Calculated properties

crystal & space group & system & theory & computed band gap [eV] & experiment \\
\hline
rock-salt PbTe & Fm-3m & - & DFT-r2SCAN & 1.0 & band gap = 0.32 eV (rock salt, 300 K) \\
cubic LiGa & Fd$\bar{3}$m, no. 227 & - & PBE+D3(BJ) & 0.0 & - \\
graphite (C) & P63/mmc & - & GFN1-xTB (tight binding) & 0.0 & band gap = 0.0 eV (graphite, 0 K) \\
C15 ZrMo$_2$ & - & - & DFT-r2SCAN & 0.0 & band gap = 0 eV (Laves, a metal, no gap) \\
double perovskite caesium sodium bismuth chloride & - & - & HSE06@PBE & 4.7 & optical gap = 3.42 eV (UV-vis absorption) \\
rutile-type zinc(II) fluoride & - & under 9 GPa & HSE06@PBE & 6.2 & ZnF2 (P42/mnm) at ambient pressure: band gap = 7.0 eV \\
tetragonal TaSiAs & P4/nmm, no. 129 & - & DFT-PBEsol & 0.0 & - \\
O3-NaScO$_2$ & R$\bar{3}$m, no. 166 & (0001) in-plane biaxial strain of -1% & DFT-PBE & 4.1 & - \\
InP (indium monophosphide) & - & - & DFT-HSE06 & 1.5 & band gap = 1.35 eV (cubic (-43m)) \\
TaMo5Pt2 & P-4m2 & - & DFT-PBE & 0.0 & - \\
tetragonal InYAl$_2$N$_4$ & I$\bar{4}$, no. 82 & - & PBE0@PBE & 3.7 & - \\
zinc-blende boron monophosphide & F$\bar{4}$3m, no. 216 & under uniaxial strain of +1% in the [111] direction, other dimensions fixed & TPSS & 1.2 & unstrained BP (F-43m): band gap = 2.0 eV (300 K) \\
gamma-molybdenum monocarbide & - & under uniaxial strain of +1.5% in the [11$\bar{2}$0] direction, other dimensions fixed & DFT-PBE & 0.0 & unstrained MoC (phase not stated): band gap = 0 eV (a metal, no gap) \\
defect chalcopyrite ZnGa2S4 & I-4 & on the lattice of CdGa2S4 & GLLB-SC & 3.5 & - \\
hexagonal LuPdGe & P6$_3$mc, no. 186 & - & DFT-r2SCAN & 0.0 & - \\
NbAlC & P4/nmm & - & revPBE & 0.0 & - \\